We ran PET-MAD-S 1.6 (machine-learned potential) on Ag3 Pd1 (space group Pm-3m) and found that its V/N is 16.7 A^3/atom. We ran optB88-vdW on the Ge4 Ti1 V1(110) surface (space group F222) (8.5-Å-thick slab) and found that its electron work function is 4.01 eV. When a sheet of hafnium pentatelluride (space group Cmcm) (N = 2 layers) is calculated with DFT-LDA (remark: doubtful), the cleavage energy is 0.20 J m-2. When ordered Ga0.25Al0.75N (space group P3m1) is calculated with DFT (PBE), the unit-cell parameter a is 3.150 angstrom, the unit-cell edge length c is 10.16 angstrom, the mass per unit volume is 3.931 g/cm3, the average nearest-neighbor distance is 1.914 angstrom and the minimum atomic pair distance r_min is 1.909 angstrom. When a neutral tungsten vacancy defect in MgCu2-type ZrW2 (supercell size: 24 atoms) is calculated with DFT (PBE), the electronic DOS in a window of about ±0.4 eV centered on the Fermi energy is 0.761 states/eV per atom. When neutral antisite platinum on the selenium sublattice in Pt2 Se6 Sn1 (space group R-3) (supercell size: 36 atoms) is calculated with PBE+D3(BJ), the mean radial shift ⟨Δr⟩ of the defect's first neighbours (negative if inward) is -0.125 angstrom and the displacement d_max of the most displaced host atom is 0.256 angstrom. We ran DFT (PBE) on the silicon diselenide(110) surface (space group I-42d) (10.0-Å-thick slab) and found that its surface energy per unit area is 0.45 J m-2. We ran r2SCAN meta-GGA on a neutral phosphorus self-interstitial in Cs1 Mn2 P2 (space group I4/mmm) (25-atom simulation cell, with respect to the elemental phases) (remark: doubtful: it includes the strain energy of another functional's geometry) and found that its formation energy is 2.48 eV. We ran DFT (PBEsol) on a neutral iron vacancy defect (site 1 of 2) in L12 Fe3Pt (space group Pm-3m) (supercell size: 32 atoms) and found that its electronic DOS in a window of about ±0.4 eV centered on the Fermi energy is 1.132 states/eV per atom, its spin polarisation in the vicinity of the Fermi level is -34.72 %, its net spin magnetization integrated over the cell is 63.52 Bohr magnetons and its maximum spin magnetic moment on a single atom is 2.678 Bohr magnetons. We ran DFT (PBEsol) on a neutral oxygen vacancy defect (4-fold site) in Bi1 Fe1 La1 O6 Sc1 (space group R3) (supercell size: 30 atoms) (remark: not the ground state) and found that its net spin magnetization integrated over the cell is 13 Bohr magnetons and its maximum spin magnetic moment on a single atom is 3.526 Bohr magnetons. When a neutral phosphorus vacancy defect (next to 2 V) in Bi1 Br2 P2 V1 (space group Pm) (24-atom simulation cell, with respect to the elemental phases) is calculated with PBE+D3(BJ), the formation energy is 0.36 eV. When the (11-20) surface of LaLuO3 (space group P3m1) (7.5 Å film) is calculated with HSE06@PBE, the computed band gap is 4.37 eV. Measurements on LaLuO3 (Pnma) find an optical gap of 5.6 eV (at an unstated temperature, on a single crystal). When the ordered In0.4Ga0.2Al0.4P(11-20) surface (space group R3m) (4.0-Å-thick slab) is calculated with DFT (PBE), the surface energy per unit area is 0.54 J m-2. When the ordered AlAs0.5Sb0.5(11-20) surface (space group R3m) (4.2-Å-thick slab) is calculated with DFT (PBEsol), the electron affinity χ is 3.78 eV. When the hcp aluminum(10-10) surface (9.8-Å-thick slab) is calculated with PW91, the computed band gap is 0.00 eV. Experimentally, bulk Al (Fm-3m) has a band gap of 0 eV (a metal, no gap). When Cl substituting for C in 2H-SiC (space group P63mc) (1 in 18) is calculated with r2SCAN meta-GGA, the energy of substitution is 7.50 eV. We ran HSE06@PBE on a neutral selenium vacancy defect (site 3 of 3) in ordered Cd0.5Zn0.5S0.25Se0.75 (space group Pm) (supercell size: 32 atoms) and found that its computed maximum gap around the Fermi energy is 1.955 eV and its computed gap between the highest occupied and lowest unoccupied levels is 1.955 eV. We ran PET-OMat-S (machine-learned potential) on Na6Mn2C2AsPO14 (space group Pm) and found that its V/N is 12.8 A^3/atom. When an oxygen-for-nitrogen substitution (site 4 of 8) in Hf5 N8 Nb1 Zr2 (space group Pm) (doped with 12.5% oxygen) is calculated with RPBE, the electronic DOS in a window of about ±0.4 eV centered on the Fermi energy is 0.308 states/eV per atom. When the orthorhombic TiNiSi(001) surface (14.1-Å-thick slab) is calculated with DFT (PBE), the surface energy per unit area is 2.61 J m-2. We ran MACE-MPA-0 (machine-learned potential) on ordered Zr0.5Hf0.25Ti0.25O2 (space group Immm) and found that its energy of mixing ΔE_mix (reference states: ZrTiO4 and ZrHfO4, both in space group Cmmm) is 9.250 meV per atom. We ran DFT-LDA on rhombohedral germanium monoselenide and found that its computed Eg^dir is 0.289 eV. In experiments on GeSe (Pnma), the smallest direct gap is 1.15 eV (single crystal, room-temperature absorption). We ran DFT (PBE) on the (10-10) surface of wurtzite AlP (space group P63mc) (13.4 Å film) and found that its computed band gap is 1.74 eV. Measurements on bulk AlP (F-43m) find a band gap of 2.52 eV (0 K, indirect). When a scandium-for-hafnium substitution in ordered Hf0.5Zr0.5O2 (space group I-4m2) (site fraction 1/5) is calculated with DFT (PBEsol), the net spin magnetization integrated over the cell is 0.941 Bohr magnetons and the maximum spin magnetic moment on a single atom is 0.086 Bohr magnetons.